DFT results

InGaAl8As4P6 in #6 by OFR2 => optical absorption threshold at 10 per micron 2.943 eV, reflectance at 589 nm 30.08 %, refractive index at 589 nm 3.429, extinction coefficient k at 589 nm 0.018, refractive index at 193 nm 1.259, extinction coefficient k at 193 nm 2.683
CdSiN2 in #187, using the ZnSiN2 cell parameters by r²SCAN+rVV10 => DOS within ~0.2 eV of EF 0.336 states/eV per atom, ⟨vF⟩ 5.834 10⁵ m/s
Cr2S3Se in P3m1, +0.5% biaxial strain in the (0001) plane by r²SCAN+D3(BJ) => a-axis lattice constant 3.089 Å, lattice constant c 12.33 Å, D_calc 4.550 g/cm^3, mean nearest-neighbour (NN) spacing 2.305 Å, shortest Cr–neighbor distance in the first coordination shell 2.279 Å, longest Cr–X distance (X = first-shell neighbor) 2.398 Å
hexagonal chromium disilicide, -0.5% strain applied along the [0001] axis by DFT (PBEsol) => volume per atom 11.6 A^3/atom [lab value: unstrained CrSi2 (P6422): volume = 12.02 Å³/atom (diffraction)]
FeCu7 in #139, using the FePd7 cell parameters by DFT (r2SCAN) => DOS within ~0.2 eV of EF 0.378 states/eV per atom, spin polarization near EF -22.46 %, maximum site-projected spin moment 3.484 Bohr magnetons
BaHgP in P63/mmc by hybrid DFT (HSE06) => calculated band-gap energy 0.00 eV
MnFe2Pt2Co5 in #123 by MACE-MPA-0 (machine-learned potential) => bulk elastic modulus 179 GPa
iron hemiboride in #140, ε_biax = +1.2% in the (001) plane by TM => DOS within ~0.2 eV of EF 0.651 states/eV per atom, spin polarization near EF -12.50 %, maximum site-projected spin moment 1.987 Bohr magnetons [lab value: unstrained Fe2B (tetragonal CuAl2-type, I4/mcm): ordered moment = 1.9 μB (for Fe)]
KAg2PCl6 in #146 by DFT (r2SCAN) => effective mass of electrons 1.66 m_e
Ge2SnS2Te in #139 by DFT (r2SCAN) => D_calc 5.076 g/cm^3, mean nearest-neighbour (NN) spacing 2.611 Å, a-axis lattice constant 4.153 Å, lattice constant c 17.29 Å, avg. NN distance at the Ge site (6 neighbors) 2.894 Å
Cs2MoBr5I in #107, ε_biax = -1.5% in the (001) plane by DFT (PBEsol) => DOS within ~0.2 eV of EF 0.638 states/eV per atom, spin polarization near EF 100 %, maximum site-projected spin moment 1.642 Bohr magnetons, strain energy 0.827 meV per atom, average in-plane normal stress (+ tensile, − compressive) -0.254 GPa
BeZn3Se4 in #215, +3% strain applied along the [001] axis by PET-MAD-S 1.6 (machine-learned potential) => strain energy 3.922 meV per atom, uniaxial stress (+ tensile, − compressive) 1.966 GPa